{"compound": "In2Ga2Al3As7", "space_group": "I-4m2", "method": "GGA-PBE", "ΔEf [eV atom⁻¹]": -0.39}
{"compound": "Ba2YGaTe5", "space_group": "Cmc2_1", "measured": "a = 4.441, b = 20.035, c = 14.053 Å (153 K, diffraction, on the paper's own axes)", "method": "LDA", "unit-cell parameter a [Å]": 4.418, "b [Å]": 19.81, "c-axis lattice parameter [Å]": 13.74, "ρ [g/cm3]": 5.917, "mean distance to the closest neighbouring atom [Å]": 2.908, "shortest center-to-vertex distance in the Ga coordination polyhedron [Å]": 2.575}
{"compound": "ThCoGa4", "space_group": "Cmcm", "method": "r²SCAN", "ΔEf [eV atom⁻¹]": -0.47}
{"compound": "InGa2Sb3", "space_group": "R3", "method": "GGA-PBEsol", "ρ [g/cm3]": 5.624, "mean distance to the closest neighbouring atom [Å]": 2.673, "unit-cell parameter a [Å]": 7.626, "c-axis lattice parameter [Å]": 21.80, "avg. NN distance at the Sb site (4 neighbors) [Å]": 2.708}
{"compound": "Pb2TiRuO6", "space_group": "P4/mmm", "method": "SevenNet-0 (machine-learned potential)", "ΔEf [eV atom⁻¹]": -1.64}
{"compound": "ordered Zn0.75Hg0.25Te", "space_group": "P-43m", "system": "at a pressure of 2 GPa", "method": "GLLB-SC", "calculated direct gap Eg,dir [eV]": 1.485}
{"compound": "Ru2PS2Br", "space_group": "P2_1", "system": "(001) plane strained biaxially by +2.25%", "method": "LDA", "remark": "doubtful: the average over energy may be far from the value at the Fermi level itself, and can even change the other way", "DOS near EF (about ±0.4 eV) [states/eV per atom]": 0.230}
{"compound": "InTe", "space_group": "C2/m", "measured": "InTe (I4/mcm): formation enthalpy = -71.2 kJ/mol (298.15 K, direct synthesis in a calorimetric bomb)", "method": "PET-MAD-S 1.6+D3(BJ) (machine-learned potential)", "remark": "doubtful: it relaxed to a cell whose proportions differ from the given one's by over 8%", "ΔEf [eV atom⁻¹]": -0.44}
{"compound": "Ti2BiAlO6", "space_group": "P4/mmm", "method": "MACE-MPA-0 (machine-learned potential)", "ΔEf [eV atom⁻¹]": -2.14}
{"compound": "Pt3PdSi4", "space_group": "Pm", "system": "under biaxial strain of +2.4% in the (100) plane, other dimensions fixed", "method": "GGA-PBE", "DOS near EF (about ±0.2 eV) [states/eV per atom]": 0.250, "E_strain [meV/atom]": 20.04, "average in-plane stress (tensile positive) [GPa]": 7.946}
{"compound": "CdVO3", "space_group": "Pm-3m", "system": "at a pressure of 12 GPa", "method": "GGA-PBE", "DOS near EF (about ±0.2 eV) [states/eV per atom]": 0.345}
{"compound": "GaAl5N6", "space_group": "P3m1", "method": "HSE", "calculated direct gap Eg,dir [eV]": 4.824}
{"compound": "NbNiAl2", "space_group": "I-4m2", "system": "(001) plane strained biaxially by +3%", "method": "LDA", "remark": "without LO-TO splitting", "highest phonon wavenumber at q = 0 (without LO–TO splitting) [cm-1]": 376}
{"compound": "PtFeCo", "space_group": "I4mm", "method": "GGA-PBE", "V/N [Å³ per atom]": 13.0}
{"compound": "Si2CGe", "space_group": "R3m", "system": "[0001] axis strained uniaxially by +0.5%", "method": "MACE-MPA-0 (machine-learned potential)", "remark": "doubtful: it relaxed to a cell whose proportions differ from the given one's by over 8%", "V/N [Å³ per atom]": 14.8}
{"compound": "In2AlGaN4", "space_group": "Cm", "method": "PET-OMat-S (machine-learned potential)", "V/N [Å³ per atom]": 13.5}
{"compound": "Sr2HfSnO6", "space_group": "C2/m", "system": "at 12 GPa", "method": "HSE06@PBE", "remark": "doubtful: the step to a band edge, which was taken from another method's bands, may not hold here", "calculated direct gap Eg,dir [eV]": 6.712}
{"compound": "germanium phosphide", "system": "nanosheet, in-plane εxx = εyy = +2.4%", "method": "GGA-PBEsol", "ionization potential [eV]": 5.66}
{"compound": "CdZnTe2", "space_group": "R3m", "method": "GGA-PBE", "effective mass of electrons [m0]": 0.06}
{"compound": "ordered Ge0.5Si2.5N4", "space_group": "I-4", "system": "(100) plane strained biaxially by +1.5%", "method": "optB88-vdW", "remark": "doubtful", "directional harmonic mean hole mass ⟨1/mh*⟩⁻¹ [m0]": 1.394}
{"compound": "MoSSe", "space_group": "P6_3mc", "method": "PBE+D3(BJ)", "unit-cell parameter a [Å]": 3.210, "c-axis lattice parameter [Å]": 12.35, "ρ [g/cm3]": 6.234, "mean distance to the closest neighbouring atom [Å]": 2.443}
{"compound": "In8Te2Se5S", "system": "nanosheet", "method": "GLLB-SC", "calculated direct gap Eg,dir [eV]": 2.622}
{"compound": "Hf4Ir7Co", "space_group": "C2/m", "method": "BLYP", "remark": "doubtful: it includes the strain energy of another functional's geometry", "ΔEf [eV atom⁻¹]": -0.63}
{"compound": "sodium tetrafluoroaurate", "space_group": "I4/mcm", "system": "(110) plane strained biaxially by -1%", "method": "GGA-PBEsol", "remark": "doubtful", "effective mass of electrons [m0]": 2.27}
{"compound": "CoCu", "space_group": "R-3m", "method": "LAK", "ΔEf [eV atom⁻¹]": 0.07}
{"compound": "CuPt-ordered Ga2SbAs", "space_group": "R3m", "method": "SCAN", "V/N [Å³ per atom]": 25.7}
{"compound": "TaSbO5", "space_group": "Pm", "system": "+3.6% uniaxial strain along [010]", "method": "GGA-PBEsol", "uniaxial tensile stress (negative in compression) [GPa]": 18.01}
{"compound": "ordered Ba0.75Sr0.25Te", "space_group": "Pm-3m", "system": "[110] axis strained uniaxially by -1%", "method": "GGA-PBEsol", "ε(0)": 13.1}
{"compound": "La2NiSiO6", "space_group": "P4/mmm", "system": "at 6 GPa", "method": "GGA-PBEsol", "remark": "not the ground state", "unit-cell parameter a [Å]": 3.705, "c-axis lattice parameter [Å]": 7.624, "ρ [g/cm3]": 7.308, "mean distance to the closest neighbouring atom [Å]": 1.954, "shortest center-to-vertex distance in the Ni coordination polyhedron [Å]": 1.853, "maximum first-shell bond length around nickel [Å]": 1.853}
{"compound": "La2ScAlO6", "space_group": "P4/mmm", "system": "at a pressure of 2.5 GPa", "method": "WC", "calculated VBM–CBM gap [eV]": 2.85}
{"compound": "Hf4Ni3As8", "space_group": "P-4m2", "method": "GGA-PBE", "magnetization M [μB/atom]": 0.00}
{"compound": "ordered WS1.25Se0.75", "space_group": "Cm", "system": "(100) plane strained biaxially by +1%", "method": "PBE+D3(BJ)", "V/N [Å³ per atom]": 18.6}